DFT results

When HfZr2GeO8 [I4/mmm] is calculated with LAK, the theoretical band gap is 0.46 eV.
We ran HSE06 on Bi₂NiRuTi₂ [I4̄2d] and found that its theoretical band gap is 0.67 eV.
When Fe₃Ir [P6₃/mmc] (+3% biaxial strain in (0001), no Poisson relaxation) is calculated with vdW-DF-cx, the theoretical band gap is 0.00 eV.
When Hf₂SSe₇Ti₂ [P3m1] is calculated with r2SCAN+rVV10, the theoretical band gap is 0.00 eV.
When a sheet of HfZrTaS6 (-1.2% biaxial strain in its plane) is calculated with HSE06, the theoretical band gap is 0.00 eV.
We ran M06-SX on Cs₃FH₂ [Cmmm] and found that its theoretical band gap is 3.40 eV.
When V2MoO8 [Cmm2] (-1% biaxial strain in the (010) plane) is calculated with SOGGA, the theoretical band gap is 0.73 eV.
We ran HSEsol on As₂Bi₂Hf₃Sc [P3m1] and found that its theoretical band gap is 0.00 eV.
When AlPdSr [P6̄2m] is calculated with LDA, the theoretical band gap is 0.00 eV.
When As3Al2N3P2 [Cm] (on the lattice of In3Al2N3P2) is calculated with HSE06, the theoretical band gap is 0.28 eV.
When Ir2Np (Fd-3m) is measured, the band gap is 0 eV (a metal, no gap). We ran HSE12s on cubic Laves phase Ir₂Np and found that its theoretical band gap is 0.00 eV.
Experiment gives BaCu2Se2 (Pnma) an optical gap of 1.8 eV (roughly, at room temperature, by optical transmission and diffuse reflectance, on a polycrystal). We ran evGW@r2SCAN on α-BaCu₂Se₂ ((001)-plane biaxial strain: +1.5%) and found that its theoretical band gap is 1.36 eV.
When Al₂GaInN₄ [C2/m] is calculated with HSE06, the theoretical band gap is 3.36 eV.
We ran HSE06 on Al₅AsIn₂Sb₆ [R3m] and found that its theoretical band gap is 0.60 eV.
We ran rev-vdW-DF2 on C₂Pb₂Ta₃Ti [P3m1] and found that its theoretical band gap is 0.00 eV.
When Co₂RuTa [I4/mmm] (+1.6% biaxial strain in (001), no Poisson relaxation) is calculated with r²SCAN, the theoretical band gap is 0.00 eV.
We ran B3PW91 on Y6WSe12 [R-3] and found that its theoretical band gap is 1.12 eV.
When Al₃GaIn₃P₇ [R3m] is calculated with GGA-PBEsol, the theoretical band gap is 1.06 eV.
When AsLa₄S₇ [P4̄m2] is calculated with r²SCAN, the theoretical band gap is 0.00 eV.
We ran PBEsol0 on Cl₄Cu₂Mg [C2] and found that its theoretical band gap is 4.12 eV.
When C₁₆H₈N₂ [P1̄] (external pressure of 1.5 GPa) is calculated with r2SCAN+D3(BJ), the theoretical band gap is 1.37 eV.
In experiments on unstrained Nb5Si3 (I4/mcm), the band gap is 0 eV (metallic, no gap). We ran HISS on Nb₅Si₃ [I4/mcm] ([100] axis strained by +3%, remaining dimensions unchanged) and found that its theoretical band gap is 0.00 eV.
When RaMnTeO6 [P312] (at 4 GPa) is calculated with DD-r2SCANH, the theoretical band gap is 4.69 eV.
When Br₆PdSr [R3̄] is calculated with HSE06, the theoretical band gap is 1.87 eV.